Calculated properties

| Formula | Symmetry | Functional | Remark | Result | experiment |
|---|---|---|---|---|---|
| 413 MAX phase AlTi4N3 | - | r2SCAN0 | - | elastic stiffness c33 421 GPa; elastic stiffness c44 181 GPa; elastic stiffness c66 164 GPa | - |
| hcp Dy | P63/mmc | AM05 | 4f moments left out | spin magnetic moment of Dy 0.00 μ_B | ordered moment = 9.5 μB (hexagonal, for Dy, neutron diffraction) |
| Cu3SbSe3 | Pnma | SCAN | - | mean atomic volume 20.5 Å³ per atom | volume = 20.70 Å³/atom (diffraction) |
| alpha-Li2IrO3 | - | vdW-DF2 | - | bulk modulus 107 GPa | bulk modulus = 106 GPa (single crystal, synchrotron single-crystal XRD to 3.8 GPa) |
| MAX-phase V2GeC | - | MS2 | - | total magnetic moment per atom 0.00 μB per atom | - |
| anatase TiO2 | I41/amd | revPBE+D3 | the highest of several in any direction | LO(Γ) frequency 843 cm-1 | - |
| Pr2Te4O11 | C2/c | r2SCAN0 | - | mean atomic volume 15.5 Å³ per atom | volume = 14.89 Å³/atom (diffraction) |
| SrGe2 | P-3m1 | vdW-DF2 | - | mean atomic volume 28.3 Å³ per atom | volume = 25.11 Å³/atom (diffraction) |
| monoclinic Ga2Se3 | - | PBE | - | calculated VBM–CBM gap 1.05 eV | band gap = 1.98 eV (β, 300 K, electrical) |
| skutterudite EuRu4Sb12 | - | r2SCAN+D3 | - | spin magnetic moment of Eu 6.86 μ_B | - |
| ZrIrSn | P-62c | PBE | - | lattice parameter a 7.391 angstrom; lattice parameter c 7.404 angstrom | a = 7.321, c = 7.322 Å (single crystal, single-crystal X-ray diffraction) |
| KV4O10 | Cmcm | vdW-DF-cx | - | spin magnetic moment of V 0.00 μ_B | - |